First-principles data

crystal, symmetry, case, theory, computed direct band gap [eV], experimental value
cubic KNbO3, -, -, GW (G0W0@LDA), 3.319, -
rock-salt LiCl, Fm-3m, at 6 GPa, RPBE, 7.406, "LiCl (Fm-3m) at ambient pressure: band gap = 9.5 eV (approximate, exciton absorption not clearly separated, optical absorption)"
Al1 As5 Ga1 In3, #160, on the lattice of In3GaAlP5, LDA, 0.414, -
Ca1 Ga1 O6 Sb1 Sr1, #82, -, mBJ, 3.546, -
Hf1 O6 Pb1 Sr2, #83, -, r2SCANh, 2.967, -
C, #227, +1.5% biaxial strain in the (001) plane, GW (G0W0@PBE), 6.946, "unstrained C (diamond, Fd-3m): smallest direct gap = 7.3 eV"
LiNbO3-type ZnTiO3, #161, -, LAK, 3.451, ZnTiO3 (R-3): band gap = 3.1 eV
In1 N2 Sc1, #187, -, r2SCANh, 1.712, -
rutile ZnF2, P42/mnm, -, PBE, 3.699, band gap = 7.0 eV
Cl1 Sc1 Te1, -, 2D sheet, HSE06, 3.110, -
Ge3 Se4 Sn1, #6, -, LDA, 0.723, -
cotunnite-type CaF2, -, -, HSE06@PBE, 9.614, CaF2 (Fm-3m): smallest direct gap = 12.1 eV (far-UV reflectance)